Computed values

Ag2PbSnS2Se2 (space group C2) | DFT-HSE06 | V/N: 26.9 A^3/atom
KTaO3 (space group Pm-3m) | DFT (LDA) | V/N: 12.3 A^3/atom [expt.: volume = 12.69 Å³/atom (298 K, diffraction)]
Sr2Bi2O7 (space group Imma), +1% biaxial strain in the (010) plane | DFT-PBEsol | V/N: 15.2 A^3/atom
TiCoMo (space group Imma) | MS-B86bl | V/N: 14.4 A^3/atom